Formula & Symmetry & System & experimental value & Theory & Volume [Å³ per atom] \\
\hline
C2Nb2Ti & R-3m, rhombohedral & - & - & BEEF-vdW & 12.6 \\
S3SeTe2Zr3 & Cm, monoclinic & - & - & r2SCAN+D3(BJ) & 26.4 \\
AsAuPb & P3m1, trigonal & - & - & SevenNet-l3i5 (machine-learned potential) & 24.8 \\
α-PbO2-type GeO2 & Pbcn & +0.75% biaxial strain in the (001) plane & unstrained GeO2 (P42/mnm): volume = 9.20 Å³/atom (diffraction) & r²SCAN & 9.2 \\
L10 CoPt & P4/mmm & -1% uniaxial strain along [001] & unstrained CoPt (P4/mmm): volume = 13.34 Å³/atom (diffraction) & optB88-vdW & 13.4 \\
InIrMgZr & F-43m, cubic & -1.5% uniaxial strain along [110] & - & GGA-PBEsol & 17.6 \\
BaO3Pd & P6_3/mmc, hexagonal & - & - & MACE-MPA-0 (machine-learned potential) & 15.4 \\
BiCsS2 & R3m, rhombohedral & - & - & r²SCAN & 30.8 \\
MgHg3Te4 & P-43m & - & - & HSE & 34.9 \\
cubic strontium ferrate(IV) & - & -1.5% biaxial strain in the (110) plane & - & HSE & 11.1 \\
calcium metatantalate (CaTa2O6) & P4/mmm, tetragonal & - & CaTa2O6 (Pnma): volume = 12.41 Å³/atom (diffraction) & GGA-PBEsol & 13.4 \\
Hf2PtS5Se & P3m1 & -1% uniaxial strain along [1-100] & - & r2SCAN+D3(BJ)-ATM & 21.6 \\
Al3AuMg2 & R-3m, rhombohedral & - & - & r²SCAN & 17.9 \\
AgCuO10Se4 & P-1, triclinic & - & - & vdW-DF-C09 & 13.8 \\
ordered Ba0.5Sr0.5PdSiGe2 & Amm2, orthorhombic & - & - & GGA-PBEsol & 20.0 \\
CGeSi8 & R3m, rhombohedral & - & - & MACE-MPA-0 (machine-learned potential) & 18.8 \\
Ir2Ni & Immm, orthorhombic & - & - & PET-OMAD-S (machine-learned potential) & 12.9 \\
Ta2Sn2S7Se & P3m1 & -1.5% uniaxial strain along [11-20] & - & HSE06+D3(BJ) & 20.0 \\
AgNb3O8 & C2/c & - & AgNb3O8 (Ibam): volume = 11.16 Å³/atom (diffraction) & HISS & 12.4 \\
ordered Mg0.5Zn0.5O & Pmmn, orthorhombic & - & - & optB88-vdW & 9.8 \\
Sr2AuP & R-3m & - & - & r²SCAN & 31.5 \\
CuHg2S4Sb & I-42m, tetragonal & - & - & r2SCAN+SOC & 24.5 \\
molybdenum (Mo) & Fddd, orthorhombic & - & Mo (Im-3m): volume = 15.58 Å³/atom (diffraction) & OFR2 & 15.7 \\
CaS3Sn & Pnma, orthorhombic & - & - & PET-OMAD-S (machine-learned potential) & 21.9 \\